crystal	space group	case	observed	functional	remark	result
PdNiSr2Se4	No. 12	-	-	GW (G0W0@r2SCAN)	-	calculated smallest direct gap 0.484 eV
ZnPb2SeTe2	No. 139	-	-	HISS	-	calculated smallest direct gap 1.309 eV
KNa2YCl6	R3	-3% biaxial strain in the (0001) plane	-	hybrid DFT (HSE06)	-	calculated smallest direct gap 6.851 eV; energy relative to the unstrained cell 5.885 meV/atom; mean in-plane stress, positive in tension -1.010 GPa
Ga5In2P6Sb	No. 160	+2.25% biaxial strain in the (0001) plane, other dimensions held	-	DFT (r2SCAN)	doubtful: the gap is so narrow that the bands may be crossed or inverted	calculated smallest direct gap 0.137 eV
ordered Ga0.4Al0.6P	No. 8	-0.75% uniaxial strain along [100]	-	hybrid DFT (HSE06)	-	calculated smallest direct gap 2.842 eV; median energy of the optical transitions 5.548 eV
C10H6Se2	No. 2	on the lattice of C10H6S2	-	DD-r2SCANH	-	calculated smallest direct gap 3.894 eV
delafossite CuScO2	No. 166	+4.5% biaxial strain in the (0001) plane	unstrained CuScO2 (3-layer polytype, R-3m): optical gap = 3.88 eV (powder, UV-vis absorption spectra)	B1WC	-	calculated smallest direct gap 3.645 eV
HfLiScSe4	No. 74	-	-	PBEsol0	-	calculated smallest direct gap 2.225 eV
IrSc3O6	No. 148	-	-	hybrid DFT (HSE06)	-	calculated smallest direct gap 3.865 eV
Bi2O2Te	I4/mmm	-	-	r2SCAN+rVV10	doubtful: the gap is so narrow that the bands may be crossed or inverted	calculated smallest direct gap 1.446 eV
AsOF	Cc	at 8 GPa	-	HSE06+D3	-	calculated smallest direct gap 5.349 eV
Mg2ZnSe2Te	I-4m2	+3.38% shear strain between [100] and [001]	-	GW (G0W0@r2SCAN)	-	calculated smallest direct gap 3.170 eV
Li2MgSiS4	I-4	+2% biaxial strain in the (001) plane	-	hybrid DFT (HSE06)	-	calculated smallest direct gap 4.657 eV; energy relative to the unstrained cell 1.937 meV/atom; mean in-plane stress, positive in tension 0.773 GPa
PdTl2F3Br	No. 38	-	-	hybrid DFT (HSE06)	-	calculated smallest direct gap 2.839 eV
C5H13N3O3	No. 2	-2% biaxial strain in the (001) plane	-	r2SCAN+rVV10	-	calculated smallest direct gap 4.222 eV
Bi3Ba4LiO12	No. 229	-2% uniaxial strain along [111]	-	PBEsol+D3(BJ)	-	calculated smallest direct gap 0.508 eV
BaPdS3	P63/mmc	-	-	DFT (r2SCAN)	-	calculated smallest direct gap 0.573 eV
NbZnLaSrO6	No. 1	on the lattice of BaLaZnNbO6	-	hybrid DFT (HSE06)	-	calculated smallest direct gap 5.034 eV
Sc2NbVO8	Amm2	-	-	hybrid DFT (HSE06)	-	calculated smallest direct gap 4.862 eV
BaCa4Te3Se2	Cm	+2.4% biaxial strain in the (010) plane	-	hybrid DFT (HSE06)	-	calculated smallest direct gap 2.706 eV; hole mass (harmonic mean over directions) 0.388 m_e; energy relative to the unstrained cell 8.687 meV/atom; mean in-plane stress, positive in tension 1.756 GPa
Os2As2TeSe	No. 2	-	-	hybrid DFT (HSE06)	-	calculated smallest direct gap 1.940 eV
C4H4GaI3N2	No. 2	-1.2% biaxial strain in the (010) plane	-	HISS+SOC	-	calculated smallest direct gap 3.558 eV
Cu2B2S3Se	Pc	+3% uniaxial strain along [100], other dimensions held	-	DFT-LDA	-	calculated smallest direct gap 1.721 eV
GaLiGeO4	No. 82	-	-	hybrid DFT (HSE06)	-	calculated smallest direct gap 5.239 eV
GeSi5	No. 21	-	-	PBE0	-	calculated smallest direct gap 1.793 eV
Au2Cs4PSb	No. 38	-	-	TPSS	-	calculated smallest direct gap 1.193 eV
Ga3AlPAs3	Pmm2	+3% uniaxial strain along [100]	-	r2SCANh	-	calculated smallest direct gap 1.811 eV
Sn5MgSe6	No. 12	-	-	r2SCAN+rVV10	-	calculated smallest direct gap 0.389 eV
C18H8N4O2	No. 12	at 1 GPa	-	PBEsol+D3(BJ)	-	calculated smallest direct gap 1.282 eV
Al6Si5	No. 167	-1% uniaxial strain along [0001]	-	GW (G0W0@HSE06)	-	calculated smallest direct gap 1.303 eV
GeTeF6	No. 148	-	-	PBE0	-	calculated smallest direct gap 2.893 eV
Mg3BeS2Te2	No. 160	-	-	SG4	-	calculated smallest direct gap 1.344 eV